Computed values

formula	symmetry	case	experimental value	functional	remark	V/N [Å^3/atom]
barium strontium zirconium oxide BaSrZr2O6	Amm2	-	-	PBEsol	-	14
AlNi2Cu2 intermetallic	R-3m	-	-	EAM (force field)	doubtful: it relaxed to a cell whose proportions differ from the given one's by over 8%	12
lead zirconium titanium oxide Pb2ZrTiO6	P4/mmm	-	-	MACE-MPA-0 (machine-learned potential)	-	14
HfGeSi4O12	C2	at p = 3 GPa	-	PET-OMAD-S+D3(BJ) (machine-learned potential)	-	12
manganese sulfide MnS	R-3m	+1.2% equibiaxial strain in (0001)	unstrained MnS (F-43m): volume 21.95 Å³/atom (diffraction)	PBEsol	-	16
tantalum selenide Ta3Se2	Aem2	-	-	MACE-MPA-0 (machine-learned potential)	-	23
Al4TeSe2S	P3m1	-	-	PBEsol+D3(BJ)	-	24
tantalum molybdenum sulfide TaMo3S8	Pmm2	-	-	r2SCAN+D3(BJ)	-	18